Calculations on the (110) surface plane of Cu$_{2}$Pd$_{3}$ [P4/mmm] (7.7 Å thick) with optB88-vdW (remark: doubtful: it includes the strain energy of another functional's geometry) yield a surface energy of 1.79 J/m².
With r²SCAN, we obtain for a neutral Zn vacancy in Hf5Ru4Zn [P4/mmm] (40-atom cell) a mean outward NN displacement Δr around the defect of -0.056 Å and a largest host-atom relaxation distance of 0.057 Å.
With EV93, we obtain for the (110) surface plane of Hf$_{2}$MnRh [Fm$\bar{3}$m] (9.0 Å thick) a workfunction of 3.68 eV.
With WC, we obtain for a (001) film of MnSi2 (about 15 Å thick) a net magnetization of 0.28 μB per atom.
Calculations on a sheet of In2Ga2Se3Te [Pm] (1 layer) with HISS (remark: doubtful) yield an ionization potential of 6.72 eV.
With optB88-vdW, we obtain for Ga$_{5}$PtRh$_{4}$ [P4/mmm] (remark: doubtful: it includes the strain energy of another functional's geometry) an E$_{form}$ of -0.52 eV/atom.
Calculations on the V$_{\mathrm{Pb}}^{×}$ defect in HfPbSe$_{4}$Tl$_{2}$ [C2/c] (32-atom host supercell, chemical potentials taken from the elemental phases) with PBEsol yield a ΔE$_{f}$ of 2.20 eV.
Calculations on the (10-10) surface of Mn3Cu4Ge2 [P-62m] (17.9 Å film) with HSE06 yield a computed band gap of 0.00 eV.
With PBEsol, we obtain for the Sn$_{\mathrm{Sb}}$ defect (site 2 of 2) in CsMg$_{2}$NaSb$_{2}$ [P4mm] (1 of 8 replaced) a substitutional energy of 1.35 eV.
Calculations on Ca$_{2}$SnTe$_{3}$ [P$\bar{3}$m1] with r²SCAN (remark: doubtful) yield an electron effective mass m* of 0.26 m_e.
With PBEsol, we obtain for a neutral Ag vacancy in LaNiAgSi2 [P4/nmm] (30-atom cell) a density of electronic states g(E) within roughly 0.4 eV on either side of the Fermi level of 0.433 states/eV per atom.
With HSE06, we obtain for Au$_{4}$BiSbSr$_{4}$ [P4/m] (remark: doubtful: it includes the strain energy of another functional's geometry) a mixing energy relative to Sr$_{2}$Au$_{2}$Bi and Sr$_{2}$Au$_{2}$Sb in the P4/mbm structure of 3.103 meV atom⁻¹.
Calculations on the (101) surface plane of CuNi$_{5}$ [P4/mmm] (4.8 Å thick) with PBEsol yield a ⟨d$_{NN}$⟩ of 2.348 Å, a distance between the top and bottom atomic planes of the slab of 4.121 Å and a shortest interatomic distance of 2.256 Å.
Calculations on the Ag$_{\mathrm{Ni}}$ defect in CuNiPd$_{4}$Sn$_{2}$ [Pmmm] (1 of 4 replaced) with r2SCAN+rVV10 yield a substitutional energy of 0.53 eV.
With HSE12s, we obtain for the (0001) surface plane of BLa$_{2}$Pd$_{6}$ [P$\bar{3}$m1] (10.6 Å thick) a workfunction of 3.61 eV.
With r2SCAN+SOC, we obtain for the (010) surface plane of NbPtSi [Pnma] (9.5 Å thick) (remark: doubtful: it includes the strain energy of another functional's geometry) a surface energy of 2.44 J/m².
Calculations on the V$_{\mathrm{W}}^{×}$ defect in Se$_{4}$TaW [Pmma] (24-atom simulation cell) with HSE06 (remark: doubtful: the cells may differ in a second way, such as a distortion that only some of them made, so their differences needn't come from the stated change) yield a density of electronic states g(E) within roughly 0.4 eV on either side of the Fermi level of 0.247 states/eV per atom.
With PBEsol+SOC, we obtain for the Co$_{\mathrm{W}}$ defect in α-O$_{3}$W [P4/ncc] (1 of 8 replaced) a cell spin magnetic moment of 3.002 μ_B, a highest spin magnetic moment among all atomic sites of 1.056 μ_B and a maximum absolute local orbital moment of 0.009 μ_B.
Experiment gives bulk CdBr2 (R-3m) a band gap of 4.5 eV. Calculations on a sheet of CdBr2 [P63mc] (1 layer) with evGW0@PBEsol yield a computed E$_{g}$^dir of 5.991 eV.
Experimentally, CuFSeSr (P4/nmm) has an optical gap of 2.8 eV (at an unstated temperature, by optical transmission, on a film). With GW (G0W0@PBEsol), we obtain for the (100) surface plane of CuFSeSr [P4/nmm] (6.0 Å thick) a computed E$_{g}$^dir of 2.328 eV.
With HSE06, we obtain for the (100) surface plane of Ir$_{2}$Pt [I4/mmm] (5.5 Å thick) a computed band gap of 0.00 eV.
Calculations on the (110) surface plane of Al$_{3}$NbRh$_{2}$ [P4/mmm] (10.4 Å thick) with r²SCAN yield a computed band gap of 0.00 eV.
With r²SCAN, we obtain for the (110) surface plane of LuZn$_{2}$ [Imma] (5.5 Å thick) a workfunction of 3.55 eV.
With r²SCAN, we obtain for Al$_{3}$CuRu$_{2}$ [P4/nmm] an atomic volume of 13.1 Å³/atom.
With LDA, we obtain for the N$_{\mathrm{O}}$ defect in Ca$_{6}$Mg$_{2}$O [Fm$\bar{3}$m] (1 of 4 replaced) a density of electronic states g(E) within roughly 0.4 eV on either side of the Fermi level of 0.836 states/eV per atom.
Calculations on a neutral H interstitial in LaYFe2CGe2 [Cm] (28-atom cell) with HSE06 yield a density of electronic states g(E) within roughly 0.4 eV on either side of the Fermi level of 0.339 states/eV per atom.
With r²SCAN, we obtain for a film, in (100) orientation, of Mo$_{4}$Nb$_{3}$W$_{4}$ (film thickness ~14 Å, plane indexed on the ordered lattice, Al replacing the outermost W atoms) a density of electronic states g(E) within roughly 0.2 eV on either side of the Fermi level of 0.648 states/eV per atom.
With r2SCAN+rVV10, we obtain for the Sr$_{\mathrm{Rb}}$ defect (12-fold site) in CrH$_{6}$Rb$_{3}$ [Fm$\bar{3}$m] (1 of 12 replaced) (remark: doubtful) a cell spin magnetic moment of 11 μ_B.
Calculations on the (100) surface of CaGeO3 perovskite [Pnma] (8.0 Å film) with HSE06 yield an ionization potential of 7.28 eV.
With r2SCAN+D3(BJ), we obtain for the (101) surface plane of Nb$_{9}$Ta [P4/mmm] (9.6 Å thick) a workfunction of 3.56 eV.
With LDA, we obtain for BaGeNi [Pnma] (remark: doubtful: it includes the strain energy of another functional's geometry) an E$_{form}$ of -0.53 eV/atom.
Calculations on the V$_{\mathrm{Os}}^{×}$ defect in OsSbTe [P2$_{1}$/c] (36-atom simulation cell) with HSE06 yield a computed widest DOS gap near the Fermi level E$_{F}$ of 0.398 eV and a computed gap between the highest occupied and lowest unoccupied levels of 0.000 eV.